When the CuGaSSe(11-20) surface (P3m1, No. 156) (5.8 Å thick film) is calculated with GGA-PBEsol, the surface energy is 0.29 J/m². We ran RPBE on Ta3AlSi2C5 (Cm, No. 8) and found that its volume is 11.0 Å³ per atom. When the VGeSn(010) surface (Fdd2, No. 43) (4.5 Å thick film) is calculated with r²SCAN (remark: doubtful: it includes the strain energy of another functional's geometry), the surface energy is 0.97 J/m². We ran GGA-PBE on ZrN (I4/mmm, No. 139) and found that its density of states within about 0.4 eV of the Fermi level is 0.335 states/eV per atom, its Drude plasma energy (mean over directions) is 8.660 eV, its Drude plasma energy (in the basal plane) is 8.666 eV, its Drude plasma energy (along c) is 8.646 eV, its resistivity times mean free path, ρλ (mean over directions) is 6.795 10⁻¹⁶ Ω m² and its resistivity times mean free path, ρλ (in the basal plane) is 6.784 10⁻¹⁶ Ω m². In the lab, ZrN (Fm-3m) shows a plasma energy of 8.08 eV (film, Drude-Lorentz fit to a published dielectric function) and a plasma energy of 7.66 eV (film, 295 K, Drude-Lorentz fit to published optical spectra). We ran LDA on the RhCuAl4(100) surface (I422, No. 97) (8.9 Å thick film) and found that its surface energy is 1.76 J/m². When AgIr3 (Pm-3m) is calculated with PET-OMat-S (machine-learned potential), the volume is 15.2 Å³ per atom. We ran GGA-PBE on a (110) surface slab of FeSbO4 (thickness: approx. 7 Å, indexing: ordered cell, substitution: Se for outermost O) and found that its work function is 4.86 eV. We ran r2SCAN+D4 on the CaF2(111) surface (Fm-3m, No. 225) (9.4 Å thick film) and found that its calculated band gap is 7.59 eV. Experiment gives bulk CaF2 (Fm-3m) a band gap of 12.2 eV. We ran GGA-PBE on Cr2AlB2 (Cmmm, No. 65) (ε_biaxial = +1%, strain plane (100) in the ordered-cell basis) and found that its density of states within about 0.4 eV of the Fermi level is 0.512 states/eV per atom. We ran HSE on the InGa4As5(100) surface (I-4, No. 82) (18.2 Å thick film) and found that its ionization potential is 5.31 eV. We ran HSE06@PBE on cassiterite (SnO2) (biaxially strained by -0.8% in the (001) plane) and found that its calculated widest gap near the Fermi level is 2.813 eV and its calculated gap between filled and empty levels is 2.813 eV. In the lab, unstrained SnO2 (rutile, P42/mnm) shows a band gap of 3.8 eV (powder, UV-vis-NIR diffuse reflectance). We ran LDA on the Ni2In3(0001) surface (P-3m1, No. 164) (5.3 Å thick film) and found that its work function is 4.57 eV. We ran HSEsol on Cu on the Zn site (site 1 of 2) in MgCdZnO3 (P3m1, No. 156) (25% Cu substitution) (remark: doubtful) and found that its net spin moment of the cell is 1.006 μB and its largest spin moment on one atom is 0.784 μB. We ran revPBE on the (001) surface of GeSiO4 (P-421m) (16.7 Å film) and found that its electron affinity is 5.18 eV. When CoNiSi2 (Pmmm, No. 47) (biaxially strained by -3.6% in the (100) plane) is calculated with GGA-PBEsol, the lattice constant a is 2.673 Å, the lattice constant b is 2.969 Å and the lattice constant c is 5.345 Å. We ran GGA-PBE on Cr substituting for Fe (next to 4 Fe and 8 Ni) in MnFe3Ni4 (I4/mmm) (16.7% Cr) (remark: doubtful) and found that its lattice constant a is 5.023 Å, its lattice constant c is 7.211 Å, its mean distance from the doped site to its 12 nearest neighbours is 2.518 Å and its change in volume per atom is -0.962 %.